[DFT-PBEsol] thortveitite-type Mg2As2O7, +1.5% equibiaxial strain in (010): volume = 12.2 Å³/atom [experiment: unstrained Mg2As2O7 (C2/m): volume 11.77 Å³/atom (diffraction)]
[DFT (r2SCAN)] monoclinic Ge3SiO8 in P2, -1% equibiaxial strain in (001) (remark: doubtful): hole mass (harmonic mean over directions) = 1.022 m_e
[PET-MAD-S 1.6 (machine-learned potential)] beta-tin-type InSb in I-4m2, +1.6% equibiaxial strain in (001): energy relative to the unstrained cell = 4.532 meV/atom, mean in-plane stress, positive in tension = 1.607 GPa
[PET-OMAD-S (machine-learned potential)] hexagonal IrMn3 in P6_3/mmc, -1.5% uniaxial deformation along [1-100]: energy relative to the unstrained cell = 3.012 meV/atom, uniaxial stress, positive in tension = -5.815 GPa
[PBE0] orthorhombic MoW3Se6Te2 in Pmm2: calculated band gap = 1.92 eV
[MACE-MPA-0 (machine-learned potential)] cubic AuV6Si in Pm-3: formation energy = -0.25 eV/atom
[WC] TaWSe4, sheet: work function = 5.55 eV
[r²SCAN+rVV10] W4SeS7 in Cm, -2% biaxial strain in the (100) plane: hole mass (harmonic mean over directions) = 0.769 m_e
[DFT-PBEsol] CdAs2O6 in P-31m, +3% biaxial strain in the (0001) plane, other dimensions held: static dielectric constant = 13.3
[DFT-PBEsol] InAgO in P4/mmm: density of states within about 0.2 eV of the Fermi level = 0.194 states/eV per atom, mean Fermi velocity = 6.108 10⁵ m/s, elastic constant C11 = 89.30 GPa, elastic constant C12 = 78.22 GPa, elastic constant C13 = 59.47 GPa, elastic constant C33 = 210.3 GPa
[rev-vdW-DF2] TiPtSe2Te2 in P-3m1, at 2 GPa: change in volume = -3.879 %
[DFT (r2SCAN)] LaPd2Ge3 in P6/mmm: formation energy = -0.58 eV/atom
[DFT-PBE] cubic ZrBaO3 in Pm-3m: shear modulus (Hill average) = 94.36 GPa, Young's modulus (Hill average) = 233.7 GPa, elastic constant C11 = 289.6 GPa, elastic constant C12 = 78.28 GPa, elastic constant C44 = 87.50 GPa [experiment: shear modulus 103 GPa, Young's modulus 240.5 GPa (polycrystal, 96% dense, 298 K)]
[DFT-PBEsol] trigonal GaScAs2 in P3m1: hole mass (harmonic mean over directions) = 0.192 m_e
[PBE+U] CaCuOSe in Pmmm: volume = 18.8 Å³/atom
[revPBE] orthorhombic Ru4LaGdSi4 in Cmmm: density of states within about 0.2 eV of the Fermi level = 0.491 states/eV per atom, spin polarisation near the Fermi level = -1.55 %, largest spin moment on one atom = 7.122 μB
[PET-OMAD-S (machine-learned potential)] wurtzite InAs in P63mc, -3% biaxial strain in the (0001) plane (remark: without LO-TO splitting): highest zone-center phonon = 222 cm-1 [experiment: InAs (P63mc): highest zone-centre phonon 217.2 cm⁻¹ (nanostructure, 78 K, Raman scattering)]
[revPBE] cubic spinel Ge3N4, +1.5% equibiaxial strain in (001): calculated smallest direct gap = 2.031 eV
[HSEsol] ScCN in C2/m, on the lattice of ThCN: calculated band gap = 0.00 eV
[DFT-PBEsol] Mn2ZrTiO6 in R3, +1% uniaxial strain along [1-100] (remark: doubtful): electron effective mass = 2.16 m_e
[GW (G0W0 from PBE)] trigonal AlBNAs in P3m1: calculated smallest direct gap = 1.278 eV
[PBE+D3(BJ)] WTaS4 in P2/m: density of states within about 0.4 eV of the Fermi level = 0.435 states/eV per atom
[DFT-PBEsol] CuAu-I InAlAs2, [110] axis strained by +1.6%, remaining dimensions unchanged (remark: without LO-TO splitting): highest zone-center phonon = 338 cm-1
[GFN1-xTB (tight binding)] orthorhombic SnGeSi6 in Amm2, -0.8% uniaxial deformation along [010]: volume = 23.2 Å³/atom